Task: estimate the N12-SX result for Li2KF3 [I4/mmm].
Answer: theoretical min. direct gap 9.586 eV and direction-averaged hole mass mh (harmonic mean) 2.178 m_e

Task: estimate the r2SCAN+D3(BJ)-ATM result for ordered InP0.75As0.25 [P3m1].
Answer: electron effective mass m* 0.07 m_e

Q: What does SevenNet-l3i5 (machine-learned potential) give for In3Rh3Nb3LiNa2 [Imm2] (remark: doubtful: it relaxed to a cell whose proportions differ from the given one's by over 8%)?
A: The bulk modulus B is 108 GPa.

Q: What does r²SCAN give for a Sc-for-La substitution (ScLa) in TaLaBa2O6 [C2/m] (1 of 4 replaced)?
A: The unit-cell edge length a is 10.48 Å, the unit-cell parameter b is 6.045 Å, the cell parameter along the c axis is 6.085 Å, the average nearest-neighbor distance at the 6-coordinate dopant site is 2.185 Å and the change in cell volume per atom is -2.740 %.

Task: estimate the WC result for the (110) face of Pt2Nb [Immm] (slab thickness = 11.4 Å) (remark: doubtful: it includes the strain energy of another functional's geometry).
Answer: surface formation energy 2.15 J/m²

Task: estimate the revTPSS result for the neutral Pd vacancy (VPd) in AgPd2RhMg4 [R-3m] (32-atom supercell, elemental reference states) (remark: doubtful: it includes the strain energy of another functional's geometry).
Answer: energy of formation 1.68 eV

Q: What does PBEsol+D3 give for SrCaBi2O6 [R3]?
A: The electron effective mass m* is 0.47 m_e.

Q: What does HSE give for Ta4Zn2SO11 [Pm]?
A: The theoretical largest gap near EF is 3.538 eV and the theoretical ε(lowest unoccupied) − ε(highest occupied) is 3.538 eV.

Q: What does HSE give for GaCo2Nb2Sb [I-42d]?
A: The enthalpy of formation is -0.32 eV atom⁻¹.

Q: What does r2SCAN+rVV10 give for a P-for-Se substitution (PSe) (site 5 of 5) in ordered Ga0.625Al0.375Te0.375Se0.625 [P3m1] (1 of 15 replaced)?
A: The ΔE_sub is 1.50 eV.

Task: estimate the r²SCAN result for the (0001) face of CoFe6 [R-3m] (slab thickness = 5.7 Å).
Answer: net magnetic moment μ 2.69 μB/atom

Q: What does DFT-LDA give for the (11-20) face of SnPbTe2 [R-3m] (slab thickness = 6.7 Å)?
A: The vacuum work function is 4.48 eV.

Task: estimate the DFT-LDA result for a Sb-for-Bi substitution (SbBi) (next to 6 Hf) in ordered Hf1.5Ti0.5BiP [P3m1] (1 of 8 replaced) (remark: doubtful: it includes the strain energy of another functional's geometry).
Answer: ΔE_sub -0.63 eV

Q: What does r2SCAN+SOC give for the (001) face of V2Nb2C3 [C2/m] (slab thickness = 10.0 Å)?
A: The density of states within about 0.2 eV of the Fermi energy is 0.491 states/eV per atom.

Q: What does r²SCAN give for NiNbTaSi2 [Cm]?
A: The density of states within about 0.4 eV of the Fermi energy is 0.288 states/eV per atom, the arithmetic mean of the Voigt and Reuss shear moduli is 139.9 GPa, the modulus of elasticity (Hill average) is 347.4 GPa, the energy relative to the composition-weighted average of Nb2NiSi2 and Ta2NiSi2 in their Immm forms is -1.473 meV atom⁻¹, the ν (Hill average) is 0.242 and the polycrystalline longitudinal sound velocity is 6.681 km s⁻¹.

Measurements on undoped CuCNS (P63mc) find a band gap of 3.6 eV.
Q: What does DD-r2SCANH give for a Nb-for-Cu substitution (NbCu) in beta-CuCNS [P63mc] (1 of 8 replaced) (remark: doubtful)?
A: The theoretical largest gap near EF is 1.962 eV.

Q: What does HSE give for the (100) surface of Sr3Al2Sn2 [Immm] (11.1 Å film)?
A: The vacuum work function is 3.65 eV.

Q: What does HISS give for the (10-10) surface of Y3NiIn2Ga3 [P-62m] (18.4 Å film)?
A: The density of states within about 0.2 eV of the Fermi energy is 0.349 states/eV per atom.

Task: estimate the r²SCAN result for a Zn-for-Pd substitution (ZnPd) in Pd6Y2B [Fm-3m] (1 of 24 replaced).
Answer: density of states within about 0.4 eV of the Fermi energy 0.388 states/eV per atom

Q: What does r²SCAN give for a (110)-oriented film of PtFeSc2 (about 11 Å thick, with copper in place of the outermost iron) (remark: doubtful)?
A: The density of states within about 0.2 eV of the Fermi energy is 0.360 states/eV per atom.

Task: estimate the HSE result for the neutral P vacancy (VP) (site 3 of 3) in Al3In4P3As4 [P1] (42 atoms per supercell).
Answer: theoretical ε(lowest unoccupied) − ε(highest occupied) 0.000 eV

Q: What does r²SCAN give for a 2D sheet of RuI3 [P-31m] (2L)?
A: The net magnetic moment μ is 0.25 μB/atom.

Task: estimate the r2SCAN+D3(BJ) result for ordered WS1.5Te0.25Se0.25 [Pm].
Answer: electron effective mass m* 0.41 m_e

Task: estimate the GGA-PBEsol result for a Hg-for-Zn substitution (HgZn) in ZnCaBaS3 [Cmcm] (1 of 6 replaced).
Answer: ΔE_sub 1.30 eV